Computed values

Sr<sub>2</sub>HgAsSb (Cmc2<sub>1</sub>, orthorhombic); evGW0@r²SCAN; calculated band gap E<sub>g</sub>: 0.3 eV
Cs2RbFeF6 (I4/m); r2SCAN meta-GGA; largest local magnetic moment (spin contribution): 4.265 Bohr magnetons
La<sub>3</sub>Zn<sub>2</sub>In<sub>4</sub> (C2/m, monoclinic); vdW-DF3-opt1; density of states N(E) averaged over approximately E<sub>F</sub> ± 0.2 eV: 0.699 states/eV per atom
MgZn<sub>2</sub>Cl<sub>6</sub> (C2/m, monoclinic), biaxially strained by -2.25% in the (001) plane; optB86b-vdW; calculated E<sub>g</sub>^dir: 4.464 eV
Co<sub>4</sub>P<sub>4</sub>Se<sub>3</sub>S (R3, rhombohedral), biaxially strained by +3% in the (11-20) plane; DFT (PBEsol); total energy per atom referenced to zero strain: 25.67 meV atom⁻¹; direction-averaged in-plane stress σ<sub>ip</sub> (positive for tension): 9.574 GPa
ZrNiCuIn (F-43m); PET-OMat-S (machine-learned potential); volume per atom: 16 Å³/atom
Ba<sub>2</sub>Nb<sub>5</sub>O<sub>9</sub> (P4/mmm, tetragonal), +3% biaxial strain in (001), no Poisson relaxation; r2SCAN meta-GGA; density of states N(E) averaged over approximately E<sub>F</sub> ± 0.4 eV: 0.189 states/eV per atom; total energy per atom referenced to zero strain: 34.47 meV atom⁻¹; direction-averaged in-plane stress σ<sub>ip</sub> (positive for tension): 12.68 GPa
Fe<sub>6</sub>NO (R-3, rhombohedral); HSE06 hybrid DFT; magnetic moment per atom: 2.4 μ_B/atom
Y<sub>2</sub>Sc<sub>2</sub>BiSe<sub>3</sub> (Cmmm, orthorhombic), cell parameters taken from Y<sub>2</sub>Sc<sub>2</sub>BiTe<sub>3</sub>; vdW-DF-cx; density of states N(E) averaged over approximately E<sub>F</sub> ± 0.2 eV: 0.609 states/eV per atom
Hf<sub>4</sub>Ni<sub>4</sub>BiSb<sub>3</sub> (Fmm2, orthorhombic); r²SCAN+D3(BJ); lattice constant a: 6.369 angstrom; lattice parameter b: 8.012 angstrom; c-axis lattice parameter: 19.55 angstrom; D<sub>calc</sub>: 10.14 g/cm^3; mean distance to the closest neighbouring atom: 2.566 angstrom
MgY<sub>2</sub> (I4/mmm, tetragonal), cell parameters taken from MgLa<sub>2</sub>; r2SCAN meta-GGA; density of states N(E) averaged over approximately E<sub>F</sub> ± 0.2 eV: 1.622 states/eV per atom; average Fermi velocity: 1.968 10⁵ m/s; G<sub>VRH</sub>: 19.40 GPa; isotropic Young's modulus in the Voigt–Reuss–Hill (VRH) scheme: 46.99 GPa; second-order elastic constant C<sub>11</sub>: 40.66 GPa; second-order elastic constant C<sub>12</sub>: 18.93 GPa
2H-NbSe<sub>2</sub>, uniaxial [11-20] strain of +2%; DFT-LDA; volume per atom: 21 Å³/atom; vs measured: unstrained NbSe2 (P63/mmc): volume 21.44 Å³/atom (diffraction)